formula	symmetry	case	observed	method	remark	result
In₅PAsSb₃	R3m	-	-	PET-MAD-S 1.6 (machine-learned potential)	-	bulk modulus 48 GPa
orthorhombic HfCaO₃	Pnma	ε_biax = +1.5% in the (100) plane, all other strains zero	-	PBE	-	hole mass (harmonic mean over directions) 0.901 m_e
MoSSe	-	ultrathin sheet, -2% in-plane biaxial strain	-	rSCAN	-	ionization potential 5.8 eV
LaGa2	P6/mmm	-0.5% biaxial strain in the (0001) plane	unstrained LaGa2 (P6/mmm): volume = 23.71 Å³/atom (diffraction)	PET-OMat-S (machine-learned potential)	-	volume 24 Å³ per atom
PbAl₂	I4/mmm	-	-	rev-vdW-DF2	doubtful: it relaxed to a cell whose proportions differ from the given one's by over 8%; without LO-TO splitting	highest zone-center phonon frequency 201 cm⁻¹
VTaNb2N4	P-6m2	P-6m2 order with 18% unlike pairs	-	PET-OMat-S (machine-learned potential)	-	volume 10 Å³ per atom
alpha-MoCl₃	C2/m	under biaxial strain of -1.2% in the (001) plane	-	HSE06@PBE	-	net magnetic moment 0.0 μB per atom
ordered In₀.₅Ga₀.₅Te	C2/m	-	-	vdW-DF-cx	doubtful	mean Fermi velocity 8.399 10⁵ m/s
Cu₂Al₃Rh	P4mm	at 1.5 GPa	-	PBE	-	volume 14 Å³ per atom
ordered Zr₀.₂Ti₀.₈N	I4/m	ε_biax = +2% in the (001) plane, all other strains zero	-	GFN1-xTB (tight binding)	-	energy relative to the unstrained cell 13.43 meV/atom; mean in-plane stress, positive in tension 9.529 GPa
Nb₂Ti₂ZrN₅	Imm2	-	-	r2SCAN	-	density of states within about 0.2 eV of the Fermi level 0.442 states/eV per atom
DyMn2C2	Fddd	-	-	PBE	-	volume 12 Å³ per atom
Mn3Ir	P63/mmc	-1.5% uniaxial strain along [1-100]	-	PBE	-	volume 12 Å³ per atom
AlBN2	R3m	-0.5% biaxial strain in the (0001) plane	-	PBE	without LO-TO splitting	highest zone-center phonon frequency 1007 cm⁻¹
In6SbAs2P3	P31m	-	-	r2SCAN	-	volume 28 Å³ per atom
TiSiO₄	I4̄	under biaxial strain of +1% in the (110) plane	-	PET-OMat-S (machine-learned potential)	-	volume 21 Å³ per atom
MoTi₂S₄Se₂	-	ultrathin sheet, with the lattice vectors of W₂MoS₄Se₂	-	PBEsol	-	density of states within about 0.2 eV of the Fermi level 0.593 states/eV per atom
Ge₂SbGaTe₅	P3m1	-	-	rev-vdW-DF2	-	volume 28 Å³ per atom
Co₂BaAs₂	I4/mmm	under biaxial strain of +3% in the (001) plane	-	MACE-MPA-0 (machine-learned potential)	-	volume 20 Å³ per atom
Co₂IrTa	P4/mmm	-	-	PBEsol	without LO-TO splitting	highest zone-center phonon frequency 245 cm⁻¹
PbCsI₂Br perovskite	P4/mmm	-	-	PBEsol	-	mean electron effective mass 0.15 electron masses
Zr₄C₃N	Pm3̄m	with the lattice vectors of Ti₄C₃N	-	PBEsol	-	density of states within about 0.2 eV of the Fermi level 0.166 states/eV per atom
ZnGeN2	R3m	-	-	AM05	-	lowest optical phonon at the zone centre (negative if imaginary) 115.6 cm⁻¹
AlSb	F4̄3m	-	shear modulus = 33 GPa (polycrystal, 298 K), Young's modulus = 79.4 GPa (zincblende, isotropic polycrystal average), C11 = 87.7 GPa, C12 = 43.41 GPa (zinc blende, 300 K), C44 = 41.55 GPa (sphalerite, 300 K, ultrasonic wave propagation), Poisson's ratio = 0.26 (polycrystal, 298 K)	MACE-MPA-0+D3(BJ) (machine-learned potential)	-	shear modulus (Hill average) 25.43 GPa; Young's modulus (Hill average) 67.09 GPa; elastic constant C11 83.91 GPa; elastic constant C12 50.66 GPa; elastic constant C44 33.82 GPa; Poisson's ratio (Hill average) 0.319
NiCoSi₂	P2₁	under uniaxial strain of -3% in the [100] direction	-	PBEsol	-	density of states within about 0.2 eV of the Fermi level 0.389 states/eV per atom; energy relative to the unstrained cell 8.203 meV/atom; uniaxial stress, positive in tension -8.373 GPa
Ca₂Si₃C	R32	under uniaxial strain of +1.2% in the [11̄00] direction	-	PBE	-	calculated band gap 0.0 eV
AgLuS₂	I4₁/amd	under biaxial strain of +0.8% in the (100) plane	-	PBEsol	-	lattice constant c 11.60 Å; density 7.076 g/cm³; mean distance to the nearest neighbour 2.644 Å; shortest distance from Lu to its first shell of neighbours 2.643 Å; longest distance from Lu to its first shell of neighbours 2.678 Å; strain normal to the (100) plane -0.589 %
wurtzite SiGe	P63mc	-2% uniaxial strain along [1-100]	-	r2SCAN	-	lowest optical phonon at the zone centre (negative if imaginary) 76.07 cm⁻¹
Cr₃P	I4̄2m	-	-	PBE	-	density of states within about 0.4 eV of the Fermi level 1.010 states/eV per atom
Si₂CGe	R3m	-	-	PBEsol	-	formation energy 0.4 eV per atom
GeSiCSn	Pmm2	-	-	LAK	-	density of states within about 0.2 eV of the Fermi level 0.234 states/eV per atom; mean Fermi velocity 8.901 10⁵ m/s
Zn₈S₂Se₃Te₃	Pm	-	-	PBE	-	volume 25 Å³ per atom